In2GeSe4 (No. 12) by r²SCAN+rVV10 -> volume 24.9 Å³ per atom
MoFeSi (No. 40) by r2SCAN -> volume 12.3 Å³ per atom
Ir2Au3 (No. 59) by r2SCAN -> volume 16.3 Å³ per atom
Li3Nb3Mo4B20 (No. 71) by r2SCAN -> volume 8.6 Å³ per atom
ScGaHfO5 (No. 36) by r2SCAN -> volume 12.7 Å³ per atom
Pb2TiO3 (No. 99) by r²SCAN+U+rVV10 -> volume 16.8 Å³ per atom
Li3MgNi3RuO8 (No. 3) by r²SCAN+U -> volume 9.1 Å³ per atom
Mn3Co2Ge5 (No. 11) by r2SCAN -> volume 16.0 Å³ per atom
Sc2Te3 (scandium sesquitelluride) (No. 71), treated as non-magnetic by r²SCAN+rVV10 -> volume 30.0 Å³ per atom [experiment: Sc2Te3 (Fddd): volume 29.41 Å³/atom (298 K, diffraction)]
ZnMo2O7 (C2/c) by r2SCAN -> volume 11.6 Å³ per atom
ZnTiSb2O6 (No. 146) by r²SCAN+rVV10 -> volume 13.2 Å³ per atom
Zr3TaWN3 (P4/nmm) by r2SCAN -> volume 13.4 Å³ per atom
Sn2O(SeO3) (No. 12) by r²SCAN+rVV10 -> volume 16.8 Å³ per atom
Au2HfS3 (No. 12) by r²SCAN+rVV10 -> volume 22.8 Å³ per atom
VO2(M1) (P21/c) by r²SCAN+U+rVV10 -> volume 9.8 Å³ per atom [experiment: volume 9.84 Å³/atom (diffraction)]
Ag2CdGeTe4 (P-421m) by r²SCAN+rVV10 -> volume 31.7 Å³ per atom